Computed values

1. CsI (cesium iodide) (Fm-3m), (001) surface plane, 15.3 Å thick film: DFT-PBEsol computed smallest direct gap 3.926 eV; vs experiment: bulk CsI (Pm-3m): band gap 6.2 eV
2. InGaS2 (R3m), sheet, 3 layers: HSE06@PBE computed smallest direct gap 1.945 eV
3. (11-20) wurtzite aluminum phosphide surface, 5.8 Å thick film: DFT-PBEsol computed smallest direct gap 1.479 eV; vs experiment: bulk AlP (zincblende, F-43m): smallest direct gap 3.62 eV (298 K)
4. ordered In0.5Ga0.5Se (P63mc), 2D slab, 3-layer: LDA (VWN) computed smallest direct gap 0.701 eV